First-principles data

LuGa$_{2}$AlSe$_{6}$ (space group R3) by optB88-vdW → calculated band-gap energy 0.3 eV
NiCuAl$_{2}$ (space group P4/mmm) by DFT-PBE → calculated band-gap energy 0.0 eV
ordered AlAs$_{0.5}$Sb$_{0.5}$ (space group R3m), +2% biaxial strain in the (11-20) plane by PBEsol+D3(BJ) → calculated band-gap energy 0.3 eV
Pd2TeSeS2 (space group Pc), +3.6% uniaxial strain along [001] by DFT-HSE06 → calculated band-gap energy 1.4 eV
AgInB$_{2}$C$_{2}$ (space group P-3m1), at 3 GPa by DFT-PBE → calculated band-gap energy 0.0 eV
ordered Hf$_{0.75}$Ti$_{0.25}$O$_{2}$ (space group P-4m2), at 4 GPa by PBE0 → calculated band-gap energy 4.5 eV
NbWMo$_{2}$Se$_{8}$ (space group P-6m2), +0.75% uniaxial strain along [1-100] by r2SCAN+rVV10 → calculated band-gap energy 0.0 eV
InAlP2 (space group P3m1) by WC → calculated band-gap energy 1.4 eV; vs lab value: In0.5Al0.5P (zincblende random alloy, F-43m): smallest direct gap = 2.6 eV (film, low-temperature optical absorption)
BaSnS$_{2}$ (space group R-3m), on the lattice of PbSnS2 by DFT-PBE → calculated band-gap energy 1.0 eV; vs lab value: unstrained BaSnS2 (monoclinic, P21/c): band gap = 2.4 eV
SnGeSiO$_{6}$ (space group P2) by DFT-PBEsol → calculated band-gap energy 2.9 eV
Ge$_{2}$SiC (space group P-6m2), at 1.5 GPa by HSEsol → calculated band-gap energy 0.0 eV
B2AlAsSb2 (space group P3m1) by PBE+D3(BJ) → calculated band-gap energy 0.6 eV
antimony(III) iodide (SbI$_{3}$) (space group P6$_{3}$), -1.2% uniaxial strain along [11-20] by HSE06@PBE → calculated band-gap energy 2.2 eV; vs lab value: unstrained SbI3 (R-3): band gap = 2.2 eV
SnTeO$_{4}$ (space group Cmmm) by DFT-PBEsol → calculated band-gap energy 0.5 eV
rock-salt GaN (space group Fm-3m), -4.5% biaxial strain in the (001) plane, other dimensions held by DFT (LDA) → calculated band-gap energy 0.7 eV; vs lab value: unstrained GaN (hexagonal, P63mc): band gap = 3.4 eV
rock-salt silver(I) chloride (space group Fm-3m) by GW (G₀W₀@PBE) → calculated band-gap energy 2.1 eV; vs lab value: band gap = 3.2 eV (indirect)
LiAsNF (space group R3m) by DFT-PBEsol → calculated band-gap energy 1.4 eV
tetragonal lead titanium oxide (space group P4mm), at 4 GPa by DFT-HSE06 → calculated band-gap energy 2.9 eV
ScMoN$_{3}$ (space group P4mm) by SCAN → calculated band-gap energy 0.0 eV
cubic double perovskite strontium chromium rhenium oxide, -1% biaxial strain in the (001) plane by DFT-PBE (remark: doubtful) → calculated band-gap energy 0.0 eV; vs lab value: Sr2CrReO6 (Fm-3m): band gap = 0.21 eV (film, optical absorption and electrical transport)
GaAlBN$_{3}$ (space group P3m1), at 12 GPa by GW (G₀W₀@PBEsol) → calculated band-gap energy 4.2 eV
Ga$_{2}$AlBN$_{4}$ (space group Cm), at 1.5 GPa by DFT-r2SCAN → calculated band-gap energy 2.3 eV
Ta3NbO10 (space group Amm2), -2.4% biaxial strain in the (001) plane by HSE06@PBE → calculated band-gap energy 4.9 eV
KInSTe (space group Pmm2) by revPBE → calculated band-gap energy 0.0 eV